DFT results

Within LDA, ordered HfS0.5Se1.5 [P1] (cell parameters taken from Pt2SSe3) is found to have an average DOS within approximately ±0.2 eV of the Fermi level of 0.135 states/eV per atom.
fcc Au was studied in PBEsol, where its average DOS within approximately ±0.2 eV of the Fermi level equals 0.283 states/eV per atom, its avg. Fermi velocity v_F equals 13.39 10⁵ m/s, its Voigt–Reuss–Hill shear modulus equals 24.20 GPa, its polycrystalline Young's modulus (Hill) equals 69.41 GPa, its C11 equals 194.0 GPa and its C12 equals 166.9 GPa. Measurements on it find a shear modulus of 27.9 GPa (polycrystal, cast block, average over directions, torsion), a Young's modulus of 78 GPa (isotropic), a C11 of 186 GPa (single crystal, 298 K, adiabatic) and a C12 of 163 GPa (single crystal, 300 K).
PtCo5Fe4 [Cmmm] was studied in LDA, where its average DOS within approximately ±0.2 eV of the Fermi level equals 1.048 states/eV per atom, its spin polarization near the Fermi level equals -62.80 % and its highest spin magnetic moment among all atomic sites equals 2.612 Bohr magnetons.
ordered TaW0.5Mo1.5 [Amm2] ([001]–[100] shear strain: +4.5%) was studied in r2SCAN, where its average DOS within approximately ±0.2 eV of the Fermi level equals 0.485 states/eV per atom, its E_strain equals 12.16 meV atom⁻¹ and its tangential stress equals 5.245 GPa.
Within LAK, ordered Sn0.375Ge0.625 [Cm] ([010]–[100] shear strain: +4.5%) is found to have an average DOS within approximately ±0.2 eV of the Fermi level of 0.086 states/eV per atom.
Within PW91, FeVC [P3m1] (+1.6% [0001] uniaxial strain) is found to have an average DOS within approximately ±0.2 eV of the Fermi level of 0.891 states/eV per atom, an avg. Fermi velocity v_F of 2.365 10⁵ m/s, a spin polarization near the Fermi level of 20.94 % and a highest spin magnetic moment among all atomic sites of 1.147 Bohr magnetons.
Within PW91, WC [P63mc] is found to have an average DOS within approximately ±0.2 eV of the Fermi level of 0.421 states/eV per atom.
Within PBEsol, HfTi3CP3 [R3m] (-3% [0001] uniaxial strain) is found to have an average DOS within approximately ±0.2 eV of the Fermi level of 0.502 states/eV per atom.
CoNi2Si6 [Immm] was studied in PBEsol+SOC, where its average DOS within approximately ±0.2 eV of the Fermi level equals 0.149 states/eV per atom.
Within r2SCAN, Al3Cu2Ir [Fmm2] is found to have an average DOS within approximately ±0.2 eV of the Fermi level of 0.306 states/eV per atom.
Within PBEsol, Al3Cu2Ag2 [I4mm] (ε_biax = +1% in the (001) plane) is found to have an average DOS within approximately ±0.2 eV of the Fermi level of 0.237 states/eV per atom, an E_strain of 0.674 meV atom⁻¹ and an average in-plane stress (tensile positive) of 0.669 GPa.
cubic SnP (uniaxial strain ∥ [001]: +4.5%, transverse dimensions constant) was studied in PBEsol, where its average DOS within approximately ±0.2 eV of the Fermi level equals 0.338 states/eV per atom, its avg. Fermi velocity v_F equals 13.05 10⁵ m/s, its E_strain equals 19.57 meV atom⁻¹ and its longitudinal stress in uniaxial tension (+) or compression (−) equals 6.285 GPa.
An ultrathin sheet of VAlTe4 (-0.8% in-plane biaxial strain) was studied in PBEsol, where its average DOS within approximately ±0.2 eV of the Fermi level equals 0.569 states/eV per atom, its spin polarization near the Fermi level equals 50.02 %, its highest spin magnetic moment among all atomic sites equals 0.961 Bohr magnetons, its E_strain equals 1.428 meV atom⁻¹ and its avg. in-plane σ_2D (tension > 0) equals -0.624 N/m.
Ni3CoSi4 [R3] (ε_biax = -1% in the (0001) plane) was studied in r2SCAN, where its average DOS within approximately ±0.2 eV of the Fermi level equals 0.254 states/eV per atom.
Within PW91, Pb7C [Amm2] is found to have an average DOS within approximately ±0.2 eV of the Fermi level of 0.441 states/eV per atom.
Within BLYP, AlCuNb2 [Pmmm] is found to have an average DOS within approximately ±0.2 eV of the Fermi level of 0.685 states/eV per atom.